First-principles data

| Crystal | Space group | Case | Functional | Remark | VBM depth below vacuum [eV] | experimental value |
|---|---|---|---|---|---|---|
| orthorhombic GeLi2O3 | Cmc2_1 | (110) facet, 9.5 Å thick film | DFT (PBE) | - | 6.0 | - |
| monoclinic Se3Zr | P2_1/m | two-dimensional crystal, 1-layer-thick film | DFT (PBE) | - | 5.2 | - |
| In3PAsSb | Imm2 | (100) surface, 6.5 Å film | HSE06 hybrid DFT | - | 5.1 | - |
| orthorhombic CdCl2 | Pnnm | (001) facet, 9.7 Å thick film | DFT (PBEsol) | - | 7.3 | - |
| InAs | - | (110) film, about 9 Å thick, with P for the outermost As | PBE+D4 | - | 5.1 | - |
| Si3C2Ge | C2 | (100) surface, 15.2 Å film | PBE+D3(BJ) | - | 4.6 | - |
| orthorhombic CdMg2O3 | Immm | (010) facet, 8.9 Å thick film | HSE06@PBE | - | 6.2 | - |
| monoclinic ordered Sc0.5Al0.5N | C2/m | (010) facet, 6.0 Å thick film | BLYP | - | 3.4 | - |
| monoclinic AgBP2S6 | C2 | two-dimensional crystal, 2-layer | HSE06@PBE | - | 6.4 | - |
| rock-salt BrNa | - | (110) facet, 10.5 Å thick film | AM05 | - | 5.7 | - |
| trigonal Al2NP | P3m1 | (11-20) facet, 5.2 Å thick film | vdW-DF-C09 | - | 5.3 | - |
| rhombohedral ordered Ga0.6Al0.4P | R3m | (11-20) facet, 3.9 Å thick film | PBE+D3 | - | 5.9 | - |
| tetragonal HfO6SnSr2 | I4/m | (100) facet, 8.5 Å thick film | revPBE | - | 5.5 | - |
| orthorhombic O5Ta2 | Cmmm | (010) facet, 19.5 Å thick film | WC | - | 5.7 | - |
| ordered VCl1.5Br1.5 | - | S at the Cl position (S(Cl)) in a sheet, S doping level: 8.33% | HSE06 hybrid DFT | doubtful: the cells may differ in a second way, such as a distortion that only some of them made, so their differences needn't come from the stated change | 7.6 | - |
| monoclinic Ga6S5Se | Cm | two-dimensional crystal, 1-layer-thick film | PBE+D3(BJ) | doubtful | 6.2 | - |
| MoSTe | - | two-dimensional crystal | DFT (PBE) | doubtful | 4.3 | - |
| chalcopyrite GaLiSe2 | - | (110) facet, 10.4 Å thick film | DFT-LDA | - | 6.2 | - |
| ClCs | - | (110)-oriented film, roughly 8 Å in thickness, outermost Cs sites occupied by Ag | DFT-LDA | - | 7.2 | - |
| Ag2CO3 | P21/m | (001) surface, 4.9 Å film | r2SCAN meta-GGA | - | 5.9 | - |
| galena (PbS) | Fm-3m | (001) surface, 15.0 Å film | AM05 | - | 4.3 | PbS (Fm-3m): ionisation energy 5 eV (photoemission threshold) |
| 2H-WS2 | P63/mmc | sheet, 3 layers | DFT (PBEsol) | - | 5.3 | WS2 (R3m): ionisation energy 5.74 eV (film, 1 layer) |
| rock-salt YN | Fm-3m | (001) surface, 17.2 Å film | PW91 | - | 3.2 | - |
| AlAs3GaIn | - | (10-10)-oriented film, around 7 Å in thickness, indices relative to the ordered structure's axes | DFT-LDA | - | 5.0 | - |
| TiO2(B) | C2/m | (001) surface, 19.0 Å film | DFT (PBE) | - | 6.9 | TiO2 (P42/mnm): ionisation energy 7.36 eV (single crystal, (001) face, photoelectron spectroscopy) |
| antifluorite Mg2Si | - | (110) facet, 6.7 Å thick film | r2SCAN meta-GGA | - | 4.1 | - |
| CuPt-ordered In0.5Al0.5P | - | (11-20) facet, 6.1 Å thick film | DFT (PBE) | - | 5.5 | - |
| corundum-type In2O3 | R-3c | (0001) facet, 9.7 Å thick film | DFT-LDA | - | 7.2 | In2O3 (Ia-3): ionisation energy 8.15 eV |
| tetragonal InN5Sc3Y | I4mm | (110) facet, 4.6 Å thick film | DFT (PBEsol) | - | 3.3 | - |
| rhombohedral ordered Mg0.5Zn0.5O | R-3m | (11-20) facet, 6.0 Å thick film | DFT (PBEsol) | - | 4.9 | - |
| baddeleyite (O2Zr) | - | (010) facet, 10.5 Å thick film | DFT (PBE) | - | 3.7 | - |
| orthorhombic In2N5Sc2Y | Immm | (010) facet, 7.0 Å thick film | DFT (PBEsol) | - | 3.9 | - |